Computed values

## InGa2Al3N6 (Cm), +1.5% uniaxial deformation along [100]
PBEsol results
lattice constant a: 5.633 Å
b-axis lattice constant: 9.555 Å
lattice parameter c: 5.155 Å
density: 5.018 g/cm³
mean nearest-neighbour distance: 1.924 Å
minimum first-shell coordination distance d_min of Ga: 1.958 Å

## InGaSeTe (R3m)
PBE+D3(BJ) results
lattice constant a: 4.059 Å
lattice parameter c: 24.85 Å
density: 5.494 g/cm³
mean nearest-neighbour distance: 2.646 Å
minimum first-shell coordination distance d_min of Ga: 2.620 Å
first-shell Ga bond distance (max.): 2.675 Å

## BaAlSiH (P3m1)
PBEsol results
lattice constant a: 4.308 Å
lattice parameter c: 5.101 Å
density: 3.916 g/cm³
mean nearest-neighbour distance: 2.144 Å
observed: a = 4.309 Å (powder)

## Mg3Zn2O5 (C2/m)
PBE results
lattice constant a: 10.05 Å
b-axis lattice constant: 3.031 Å
lattice parameter c: 7.416 Å
density: 4.791 g/cm³
mean nearest-neighbour distance: 2.129 Å
angle β between the conventional lattice vectors a and c: 119.5 degrees